Simulation summary

| formula | symmetry | case | experiment | method | remark | result |
|---|---|---|---|---|---|---|
| tetragonal HfPbO3 | P4mm | - | HfPbO3 (Pbam): volume = 14.12 Å³/atom (diffraction) | MACE-MPA-0 (machine-learned potential) | - | volume 14.6 Å³ per atom |
| Hf3Pt | P63/mmc | at 10 GPa | - | r2SCAN meta-GGA | - | density of states within about 0.2 eV of the Fermi level 0.865 states/eV per atom |
| monoclinic ordered In0.6Al0.4P0.8Sb0.2 | Cm | - | - | PET-OMAD-S (machine-learned potential) | - | volume 24.9 Å³ per atom |
| orthorhombic Li2HSeCl | Imma | - | - | DFT (PBEsol) | - | mean electron mass 0.53 electron masses |
| cubic BiAgCs2F6 | Fm-3m | - | - | AM05 | - | calculated band gap 2.67 eV |
| defect chalcopyrite Al2CdS4 | - | (110) plane strained biaxially by -1% | Al2CdS4 (I-4): optical gap = 3.94 eV (assuming a direct transition, at 85 K, from optical transmittance and reflectance, on a single crystal) | HSE06@PBE | - | calculated band gap 4.00 eV |
| trigonal Al3P2As | P3m1 | - | - | DFT (PBE) | - | elastic constant C13 38.83 GPa; elastic constant C33 154.2 GPa; elastic constant C44 39.34 GPa; Poisson's ratio (Hill average) 0.258; Vickers hardness (empirical estimate) 6.731 GPa; longitudinal speed of sound in a polycrystal 7.017 km/s |
| trigonal In5GaN6 | P3m1 | -1.2% uniaxial strain parallel to [0001] | - | PBE+D3 | doubtful: so small a gap may close between the k-points | calculated band gap 0.04 eV |